| Crystal | Symmetry | System | lab value | Theory | Remark | Result |
|---|---|---|---|---|---|---|
| MoSeTe | C2/m | - | - | optB86b-vdW | - | orientationally averaged effective hole mass (harmonic average) 1.560 m_0 |
| GaBAl6N8 | Pm | - | - | PBEsol+D3(BJ) | - | orientationally averaged effective hole mass (harmonic average) 0.833 m_0 |
| ordered GeS0.4Te0.6 | Cm | - | - | GGA-PBE | - | orientationally averaged effective hole mass (harmonic average) 0.070 m_0 |
| Ge2CO2 | I-4m2 | nanosheet, 3 layers | - | SCAN | doubtful | orientationally averaged effective hole mass (harmonic average) 0.525 m_0 |
| ordered Sn0.5Ge0.5BiSbS4 | R3m | - | - | GGA-PBE | - | orientationally averaged effective hole mass (harmonic average) 0.708 m_0 |
| TiSiO4 | Pmn21 | - | - | GGA-PBE | - | orientationally averaged effective hole mass (harmonic average) 1.782 m_0 |
| ordered In0.5Ga0.5Se0.5Te0.5 | P3m1 | - | - | PBE+D3(BJ) | doubtful: the gap is so narrow that the bands may be inverted | orientationally averaged effective hole mass (harmonic average) 0.095 m_0 |
| orthorhombic perovskite magnesium metagermanate | - | - | - | GGA-PBEsol | doubtful | orientationally averaged effective hole mass (harmonic average) 1.393 m_0 |
| MgZnGeO4 | Imma | - | - | GGA-PBEsol | doubtful | orientationally averaged effective hole mass (harmonic average) 1.339 m_0 |
| Y2Bi3SbO8Br2 | I4mm | - | - | r²SCAN | - | orientationally averaged effective hole mass (harmonic average) 1.149 m_0; alloy formation enthalpy from the P4/mmm parent compounds YBi2O4Br and YSb2O4Br -9.392 meV atom⁻¹ |
| ordered GeS0.5Se0.5 | P21/m | nanosheet, 4 layers | - | WC | doubtful | orientationally averaged effective hole mass (harmonic average) 0.532 m_0 |
| AgAu3Hg4Te4I4 | Pm | - | - | GGA-PBEsol | - | orientationally averaged effective hole mass (harmonic average) 0.248 m_0 |
| lithium gold iodide LiAuI4 | P21/c | nanosheet, 1 layer | - | PBEsol+D3 | - | orientationally averaged effective hole mass (harmonic average) 0.825 m_0 |
| ordered Mo0.25W0.75Se0.5Te1.5 | Pmm2 | - | - | rev-vdW-DF2 | doubtful | orientationally averaged effective hole mass (harmonic average) 0.580 m_0 |
| strontium cadmium oxide Sr5CdO6 | Pmmm | - | - | GGA-PBEsol | doubtful | orientationally averaged effective hole mass (harmonic average) 1.232 m_0 |
| ordered Sb2Se1.5Te1.5 | Pm | nanosheet, 1 layer | - | r²SCAN+D4 | - | orientationally averaged effective hole mass (harmonic average) 0.470 m_0 |
| 3R-WS2 | R3m | - | WS2 (single layer, P63/mmc): hole mass = 0.4 m_e (monolayer, film, 110 K, ARPES) | DFT-LDA | - | orientationally averaged effective hole mass (harmonic average) 0.666 m_0 |
| aluminum gallium nitride Al5GaN6 | P31m | - | - | r²SCAN+D4 | - | orientationally averaged effective hole mass (harmonic average) 0.707 m_0 |
| ordered Mg0.375Cd0.625S | Pm | - | - | DFT-LDA | - | orientationally averaged effective hole mass (harmonic average) 0.451 m_0 |
| Ba2SrPbHf4O12 | I4/mmm | - | - | r²SCAN | doubtful | orientationally averaged effective hole mass (harmonic average) 1.370 m_0 |
| BaSr2Si6N2O12 | P-3 | - | - | GGA-PBEsol | - | orientationally averaged effective hole mass (harmonic average) 2.092 m_0; alloy formation enthalpy from the P-3 parent compounds Ba3Si6N2O12 and Sr3Si6N2O12 2.685 meV atom⁻¹ |
| tantalum niobium nitride Ta2NbN5 | Cmc21 | - | - | GGA-PBE | - | orientationally averaged effective hole mass (harmonic average) 0.559 m_0 |
| CsKAgInCl6 | F-43m | - | - | GGA-PBE | doubtful | orientationally averaged effective hole mass (harmonic average) 0.629 m_0 |
| chromium(III) oxychloride (CrOCl) | Pmmn | nanosheet, 3 layers | - | GGA-PBE | - | orientationally averaged effective hole mass (harmonic average) 0.728 m_0; largest atomic spin magnetic moment 3.057 μB |
| lithium scandium indium oxide Li2ScInO4 | I-4m2 | - | - | GGA-PBEsol | - | orientationally averaged effective hole mass (harmonic average) 0.849 m_0; modulus of rigidity (Hill average) 62.57 GPa; VRH Young's modulus 157.2 GPa; C11 244.2 GPa; C12 141.0 GPa |
| BiSbAsPO8 | Pm | - | - | r²SCAN+D4 | - | orientationally averaged effective hole mass (harmonic average) 0.928 m_0 |
| SnSi2O6 | C222 | - | - | WC | doubtful | orientationally averaged effective hole mass (harmonic average) 1.865 m_0 |
| GaAlPSb | R3m | - | - | rSCAN | - | orientationally averaged effective hole mass (harmonic average) 0.170 m_0 |
| Zn2CdSn3O6 | Cm | - | - | GGA-PBE | - | orientationally averaged effective hole mass (harmonic average) 0.331 m_0; alloy formation enthalpy from the Cm parent compounds CdSnO2 and ZnSnO2 10.23 meV atom⁻¹ |
| tin lead oxide Sn2PbO4 | P42/mbc | - | - | GGA-PBE | doubtful | orientationally averaged effective hole mass (harmonic average) 0.898 m_0 |
| ordered ScTa0.5Nb0.5O4 | P1 | - | - | DFT-LDA | doubtful | orientationally averaged effective hole mass (harmonic average) 3.734 m_0 |
| cesium yttrium cadmium nitride CsYCdN2 | P222 | - | - | GGA-PBEsol | - | orientationally averaged effective hole mass (harmonic average) 1.189 m_0; largest normal-mode wavenumber at the simulation cell's Brillouin-zone center 541.2 cm^-1 |